| crystal | space group | method | remark | result | expt. |
|---|---|---|---|---|---|
| AgNiS2O8 | C2/m | r2SCAN+U | - | electron occupation of the 2p subshell per oxygen atom 4.9; O 2p-band center vs. VBM (occupied states) -3.68 eV | - |
| Cu5Ge2S7 | Cc | DFT-r2SCAN | - | ρλ along the worst axis 51.9 ×10⁻¹⁶ Ω m² | - |
| Lu3Ga5O12 | Ia-3d | DFT-r2SCAN | - | magnitude of C_Q(O) 3.32 MHz; highest nuclear quadrupole resonance frequency of oxygen 0.933 MHz | - |
| Zn2Pt2Mg | C2/m | DFT-r2SCAN | - | principal EFG component V_zz at the Mg site 2.34 ×10²¹ V/m²; η_Q(Mg) 0.18; magnitude of C_Q(Mg) 11.3 MHz; highest nuclear quadrupole resonance frequency of magnesium 3.36 MHz; principal EFG component V_zz at the Zn site -2.03 ×10²¹ V/m²; η_Q(Zn) 0.02 | - |
| ordered Sc4.5Al1.5N | P-3m1 | DFT-r2SCAN | - | single-crystal elastic constant C11 186 GPa; single-crystal elastic constant C12 50.8 GPa; single-crystal elastic constant C13 42.3 GPa; single-crystal elastic constant C33 194 GPa; single-crystal elastic constant C44 50.4 GPa; single-crystal elastic constant C14 -13.7 GPa | - |
| YCa4S5 | I4/mmm | DFT-r2SCAN | metallic, and in good metals electrons carry most of the heat | K/G 1.45; longitudinal sound velocity 6.60 km s⁻¹; transverse elastic wave velocity v_t 3.96 km s⁻¹; v_m 4.38 km s⁻¹; Debye temperature 461 K; lower limit of lattice thermal conductivity 1.0 W/m·K | - |
| AlSe2 | C2/m | r2SCAN+rVV10 | - | effective mass of electrons at an angle of 33° to [101] 0.19 m₀; m_e* along b 0.47 m₀; effective mass of electrons at an angle of 14° to [10−1] 0.53 m₀ | - |
| thorium tetraboride | P4/mbm | DFT-r2SCAN | - | average volume per atom 11 A^3/atom | volume = 10.83 Å³/atom (diffraction) |